Simulation summary

Within DFT (LDA), BiSb3Se2Te4 [R3m, rhombohedral] (remark: doubtful: it includes the strain energy of another functional's geometry) is found to have an E_f of -0.18 eV/atom. Within PET-OMat-S (machine-learned potential), Cs5AgSe3 [P-62m] is found to have a G_H of 2.00 GPa, an E_VRH of 5.64 GPa, an elastic stiffness c11 of 20.42 GPa, an elastic stiffness c12 of 17.54 GPa, an elastic stiffness c13 of 2.29 GPa and an elastic stiffness c33 of 17.81 GPa. Ca2NH [P-3m1, trigonal] (with the lattice vectors of Ca2NF) was studied in DFT-PBEsol, where its calculated minimum vertical band gap equals 1.739 eV. A free-standing 2D crystal of WMoS4 (with the lattice vectors of WMoSe4) was studied in DFT-PBEsol, where its mean distance to the closest neighbouring atom equals 2.420 Å, its thickness d from the bottommost to the topmost atom equals 3.041 Å and its average nearest-neighbor distance at the 3-coordinate S site equals 2.424 Å. Cr2O3 [R-3c] was studied in DFT (LDA), where its volume equals 8.9 Å^3/atom. Experimentally, Cr2O3 (R-3c) has a volume of 9.66 Å³/atom (diffraction). Within DFT (r2SCAN), Cu2CdSnO4 [P-3m1, trigonal] (at a pressure of 8 GPa) is found to have a magnetization M of 0.07 μ_B/atom. Within HSEsol, SnSSe [P-3m1, trigonal] is found to have a calculated minimum vertical band gap of 1.572 eV. Within DFT (LDA), ZrGeO4 [I-4m2, tetragonal] is found to have a CBM effective mass of 0.61 m_e. Pb2SnTiO6 [Pmm2, orthorhombic] was studied in SevenNet-0 (machine-learned potential), where its volume equals 15.1 Å^3/atom. CdZnO2 [P4/mmm, tetragonal] was studied in revTPSS (remark: doubtful: it includes the strain energy of another functional's geometry), where its E_f equals -1.07 eV/atom. MgZnSe2 [P3m1, trigonal] (uniaxial strain ε = +2.25% along [11-20]) was studied in DFT-PBE, where its CBM effective mass equals 0.13 m_e. SnGeO4 [Pmn2_1, orthorhombic] was studied in GW (G₀W₀@PBEsol), where its calculated minimum vertical band gap equals 2.092 eV. BiSbSeTe2 [Cm, monoclinic] (+2% biaxial strain in (001), no Poisson relaxation) was studied in PBE+D3(BJ) (remark: doubtful: the gap is so narrow that the bands may be inverted), where its CBM effective mass equals 0.11 m_e. Within PET-OMat-S (machine-learned potential), CsFe2SiAs [I4mm, tetragonal] (remark: doubtful: it relaxed to a cell whose proportions differ from the given one's by over 8%) is found to have a volume of 22.5 Å^3/atom. Within DFT-PBE, WVS2Se2 [P-6m2] is found to have a magnetization M of 0.15 μ_B/atom. HfZrTiN3 [P3m1, trigonal] (biaxially strained by -0.75% in the (0001) plane) was studied in DFT-PBE, where its electronic DOS in a window of about ±0.2 eV centered on the Fermi energy equals 0.354 states/eV per atom, its strain energy equals 1.820 meV per atom and its mean biaxial stress (tension positive) equals -3.380 GPa.